Simulation summary

When the point defect Pt_Ni (site 2 of 3) in Y₂Ni₄Ge₃Si [P-4m2] (1 in 16) is calculated with PET-OMat-S (machine-learned potential), the substitution energy is -0.56 eV.
We ran LDA on the point defect Pb_Sb in half-Heusler TiNiSb (1 in 8) and found that its density of states within about 0.4 eV of the Fermi level is 1.272 states/eV per atom.
As measured, GeTe (amorphous) has an optical gap of 0.7 eV (298 K, Tauc extrapolation, optical absorption). We ran r2SCAN on GeTe [P3m1] and found that its calculated band gap is 0.00 eV.
We ran rVV10 on Se substituting for Te in WMo2S5Te [P3m1] (1 in 7) and found that its substitution energy is -1.03 eV.
When the (110) surface of Fe2Pd8Au [C2/m] (11.2 Å film) is calculated with HSE12, the calculated band gap is 0.00 eV.
When PtTaNbTe₆ [Cm] is calculated with r2SCAN+rVV10, the bulk modulus is 33 GPa.
We ran PBEsol on the (101) surface of PtTe [P42/mmc] (10.2 Å film) (remark: doubtful) and found that its density of states within about 0.2 eV of the Fermi level is 0.185 states/eV per atom.
We ran HSE06 on the point defect Tl_Ga in InGa₄Bi [F-43m] (6.25% Tl) and found that its density of states within about 0.4 eV of the Fermi level is 0.368 states/eV per atom.
We ran LDA on HfZr2Se3Te2S [Cm] (remark: doubtful: it includes the strain energy of another functional's geometry) and found that its formation energy is -1.22 eV/atom.
We ran mBEEF on the Hg₂ZnSTe₂(100) surface [I-4m2] (4.3 Å film) and found that its electron affinity is 4.27 eV.
When the point defect Fᵢ× in scandium(III) fluoride [R-3c] (32-atom cell, Sc-rich) is calculated with PBEsol, the formation energy is 6.15 eV.
When a neutral O vacancy (next to 1 Ag, 1 Pt and 2 Sc) in ScAgPtO4 [Imma] (28-atom cell) is calculated with r2SCAN, the mean outward shift of the defect site's first shell of neighbours is -0.080 Å and the largest shift of a host atom is 1.004 Å.
We ran PBEsol on the BaIrPtO₆(11-20) surface [P312] (7.9 Å film) and found that its ionization potential is 5.69 eV.
As measured, YTiO3 (Pnma) has a band gap of 1.0 eV (perovskite, Mott insulator) and an ordered moment of 0.77 μB (powder, for Ti, low temperature, neutron diffraction). We ran r2SCANh on perovskite YTiO₃ and found that its calculated widest gap near the Fermi level is 3.054 eV, its calculated gap between filled and empty levels is 1.412 eV and its largest spin moment on one atom is 0.730 μB.
We ran r2SCAN on the PdAu₂Cu₂Zn₂(001) surface [C2/m] (12.5 Å film) (remark: doubtful) and found that its density of states within about 0.2 eV of the Fermi level is 0.292 states/eV per atom.
Experimentally, bulk MgMoO4 (C2/m) has a band gap of 4.97 eV (single crystal, optical absorption edge). We ran HISS on the wolframite-type magnesium molybdate(010) surface (11.4 Å film) and found that its calculated band gap is 5.05 eV.
When BaSrZrMnO₆ [F-43m] is calculated with LDA+U (remark: not the ground state; doubtful), the hole mass (harmonic mean over directions) is 1.165 m_e.
We ran HISS on a (0001) surface slab of TiZn₃ (about 8 Å thick, with Pt for the outermost Zn) and found that its density of states within about 0.2 eV of the Fermi level is 0.432 states/eV per atom.
We ran MACE-MPA-0 (machine-learned potential) on the point defect Oᵢ× in Sn₄GeSi₉ [Cm] (42-atom cell, from the pure elements) and found that its formation energy is -3.11 eV.
We ran r2SCAN on SrMgGa₄ [P6/mmm] and found that its volume is 21.3 Å³/atom.
When the lithium cyanide(110) surface [Pnma] (10.1 Å film) is calculated with HSE12, the electron affinity is 1.22 eV.
We ran optB88-vdW on the point defect Hᵢ× in Zr₆Ti₁₂O [R-3m] (38-atom cell) and found that its density of states within about 0.4 eV of the Fermi level is 1.236 states/eV per atom.
We ran vdW-DF-cx on the point defect Va_Ir× in IrSn₄ [C2/m] (30-atom cell) and found that its density of states within about 0.4 eV of the Fermi level is 0.417 states/eV per atom.
When the point defect Va_Pd× in PtPdNi₂ [Cm] (36-atom cell, from the pure elements) is calculated with r2SCAN, the formation energy is 1.51 eV.